crystal  space group  system  functional  remark  result  experimental value
Cd₅Se₄S  I4̄m2, tetragonal  -  r2SCAN  -  ρ_calc 5.38 g/cm³; energy relative to competing phases 4 meV per atom; cohesive energy of the solid 2.61 eV per atom  -
Pd₃Pb₂P  Cmc2₁, orthorhombic  -  r2SCAN  -  modulus of elasticity in shear 33 GPa; tensile modulus 90 GPa  -
copper chromium thiophosphate  C2, monoclinic  (001) surface plane  r²SCAN+rVV10  -  surface energy σ 0.1 J m⁻²  -
Ba₁₆Ag₈Sc₇AlO₃₂  I4/mmm, tetragonal  (001) surface plane  r2SCAN  -  surface energy σ 2.7 J m⁻²  -
LaOsGe₃  I4mm, tetragonal  -  r2SCAN  -  modulus of elasticity in shear 55 GPa; tensile modulus 141 GPa  -
K₂Ca₄USi₄O₁₆  P1̄, triclinic  -  r2SCAN  -  modulus of elasticity in shear 39 GPa; tensile modulus 99 GPa  -
AlGe  P-1  (001) surface  RPBE  -  ΔE_OH* (RPBE) -0.39 eV; Cl adsorption energy (RPBE) -0.83 eV; relative adsorption energy E_ad(Cl) − E_ad(OH) at the RPBE level -0.447 eV  -
Ca7MgZr8(BO3)16  R-3  no spin  PBE0  -  calculated band gap 7.1 eV  -
Ag₈GaAl₂  P2₁/m, monoclinic  (010) surface plane  r2SCAN  -  surface energy σ 0.9 J m⁻²  -
K₃GeTe₃  C2/m, monoclinic  -  r2SCAN  -  net magnetic moment μ 0.0 μ_B/atom  -
MgPo  F-43m  -  r²SCAN+rVV10  -  E_form -0.7 eV per atom  -
Y₃GaO₆  Cmc2₁, orthorhombic  -  HSEsol  -  calculated band gap 5.5 eV  band gap 5.49 eV (powder, UV-visible absorption)
β-silver gallate  -  -  r2SCAN  -  ρ_calc 6.39 g/cm³; energy relative to competing phases 89 meV per atom; cohesive energy of the solid 4.18 eV per atom  -
Fe4CoAl2  R-3m  (11-20) surface  r2SCAN  -  workfunction 4.7 eV  -
NbW₅  Cmmm, orthorhombic  carbon interstitial defect  r2SCAN  sensitive to the k-mesh  single-atom carbon binding energy in the host -0.99 eV  -
Pd₃AuGa₄  R3, rhombohedral  -  r2SCAN  -  net magnetic moment μ 0.0 μ_B/atom  -
CaAuBi  F4̄3m, cubic  -  r²SCAN+rVV10  -  ρ_calc 9.14 g/cm³; energy relative to competing phases -95 meV per atom; cohesive energy of the solid 3.63 eV per atom; electronic DOS g(E_F) 0.09 per eV per atom  -
Cu₅S₄  I4̄2m, tetragonal  (114) surface plane  RPBE  -  surface energy σ 0.2 J m⁻²  -
Fe₉CoAl₄  R3̄m, rhombohedral  -  r2SCAN  -  net magnetic moment μ 1.6 μ_B/atom  -
LiTb₂Pd₅  I4/mmm, tetragonal  -  r2SCAN  -  ρ_calc 10.38 g/cm³; energy relative to competing phases -21 meV per atom; electronic DOS g(E_F) 0.17 per eV per atom  -
ScNi5  P6/mmm  -  r2SCAN  -  ρ_calc 7.51 g/cm³; energy relative to competing phases 13 meV per atom; cohesive energy of the solid 4.79 eV per atom; electronic DOS g(E_F) 0.71 per eV per atom  -
La₃Sn  Pm3̄m, cubic  -  r2SCAN  -  ρ_calc 6.91 g/cm³; energy relative to competing phases -2 meV per atom; cohesive energy of the solid 4.32 eV per atom; electronic DOS g(E_F) 1.24 per eV per atom  -
IrAl2  Pnma  -  r2SCAN  -  B_0 173 GPa  -
Hf₂TaMn₃  P6₃/mmc, hexagonal  (0001) surface plane  r²SCAN+rVV10  -  surface energy σ 2.6 J m⁻²  -